Calculated properties

GFN1-xTB (tight binding) run on Ge3C (space group P63mc), +0.75% biaxial strain in the (0001) plane finished: calculated band gap = 0.00 eV
MS2 run on orthorhombic CdHgSTe (space group Pmm2) (remark: doubtful: it includes the strain energy of another functional's geometry) finished: formation energy = -0.32 eV per atom
PBE+D3(BJ) run on trigonal Cu2InAlO4 (space group P-3m1), -1.5% uniaxial strain along [0001] finished: calculated smallest direct gap = 1.328 eV
PBE run on tetragonal Ti2W2Co5Ni (space group P4/mmm) finished: magnetic moment = 0.55 μB per atom
PET-MAD-S 1.6 (machine-learned potential) run on trigonal Al3As2Sb (space group P3m1) finished: bulk modulus = 61 GPa
MACE-MPA-0 (machine-learned potential) run on cubic Cs2LiIrC6N6 (space group Fm-3m), +3.6% biaxial strain in the (001) plane finished: energy relative to the unstrained cell = 8.271 meV/atom, mean in-plane stress, positive in tension = 1.489 GPa
PBEsol run on cubic Ba2AgO6I (space group Fm-3m) finished: lattice constant a = 8.418 Å, density = 6.742 g/cm³, mean distance to the nearest neighbour = 2.166 Å
PBE run on rhombohedral magnesium germanium nitride (space group R3m), -2% biaxial strain in the (0001) plane finished: volume = 11.9 Å³ per atom
PBEsol run on tetragonal TiPd2Cd (space group P4/mmm) finished: lowest optical phonon at the zone centre (negative if imaginary) = 99.11 cm⁻¹
HSE06 run on Pb2SSe (space group R-3m), +4.5% biaxial strain in the (0001) plane, other dimensions held finished: calculated band gap = 0.78 eV; vs lab value: unstrained PbS0.5Se0.5 (alloy, Fm-3m): band gap = 0.33 eV (300 K)
PBEsol run on tetragonal BaPd2Sb2 (space group P4/mmm), -2% biaxial strain in the (001) plane finished: lattice constant a = 4.408 Å, lattice constant c = 6.229 Å, density = 8.146 g/cm³, mean distance to the nearest neighbour = 2.842 Å, shortest distance from Sb to its first shell of neighbours = 2.677 Å, longest distance from Sb to its first shell of neighbours = 3.190 Å
PBE run on monoclinic SnGe3Se4 (space group Cc) finished: hole mass (harmonic mean over directions) = 0.472 m_e
PBE0@PBE run on orthorhombic GaAl4P3As2 (space group Imm2), +1% biaxial strain in the (001) plane finished: calculated band gap = 2.74 eV
PBE+D3(BJ) run on WMoS2Se2 (space group P-6m2), +1.5% biaxial strain in the (0001) plane (remark: without LO-TO splitting) finished: highest zone-center phonon = 447 cm⁻¹
PET-MAD-S 1.6 (machine-learned potential) run on Zr3Nb3Ga2 (space group Pmm2) finished: volume = 19.0 Å³ per atom
LDA (VWN) run on HfZrO4 (space group Cmmm) (remark: doubtful: it includes the strain energy of another functional's geometry) finished: energy relative to the Pmmn structure = 59.73 meV/atom
r²SCAN+rVV10 run on MnFePd3Ni3 (space group P-4m2) finished: density of states within about 0.2 eV of the Fermi level = 0.513 states/eV per atom, spin polarisation near the Fermi level = -47.80 %, largest spin moment on one atom = 3.819 μB
PBE run on rhombohedral Zn5Ge (space group R32), +2.25% biaxial strain in the (0001) plane, other dimensions held finished: calculated band gap = 0.00 eV
PBEsol run on tetragonal Sr2HfTiO6 (space group P4mm) finished: formation energy = -3.38 eV per atom
PBE run on hcp Fe (space group P63/mmc) finished: density of states within about 0.2 eV of the Fermi level = 1.256 states/eV per atom, mean Fermi velocity = 3.607 10⁵ m/s
HSE06@PBE run on orthorhombic SnSiS2F2 (space group Pmn21) finished: calculated smallest direct gap = 2.552 eV
PBEsol run on CaTi2GeO6 (space group Fm-3m), at 6 GPa finished: electron effective mass = 0.54 electron masses
WC run on rhombohedral Au2O3I (space group R-3m) (remark: doubtful) finished: density of states within about 0.4 eV of the Fermi level = 0.743 states/eV per atom
PBE+U run on rhombohedral Gd2Pd6Ga3Al15 (space group R32) finished: volume = 18.0 Å³ per atom
PBE0@PBE run on Al5BN6 (space group R3) finished: calculated band gap = 6.44 eV
PBEsol run on tetragonal LiMg6MnO8 (space group P4/mmm), -1% biaxial strain in the (100) plane finished: magnetic moment = 0.25 μB per atom
PW91 run on dhcp Co (space group P63/mmc) finished: magnetic moment = 1.64 μB per atom; vs lab value: Co (fcc, Fm-3m): saturation moment per atom = 1.7 μB (bulk phase value)
PBEsol run on Cs2AgScF6 (space group Fm-3m) finished: lowest optical phonon at the zone centre (negative if imaginary) = 66.33 cm⁻¹
r²SCAN run on orthorhombic GeSiO4 (space group Cmmm), on the lattice of HfSiO4 finished: calculated smallest direct gap = 1.341 eV
PBEsol run on monoclinic LiCrS2 (space group C2/m), +1.6% biaxial strain in the (001) plane finished: volume = 15.3 Å³ per atom; vs lab value: unstrained LiCrS2 (P-3m1): volume = 15.57 Å³/atom (diffraction)
r²SCAN run on rhombohedral Sc2LuAlO6 (space group R3), on the lattice of Sc2BiAlO6 finished: calculated band gap = 4.79 eV
PBE run on trigonal Ta4WVC6 (space group P3m1), -1.2% biaxial strain in the (0001) plane finished: density of states within about 0.4 eV of the Fermi level = 0.377 states/eV per atom, energy relative to the unstrained cell = 6.200 meV/atom, mean in-plane stress, positive in tension = -7.493 GPa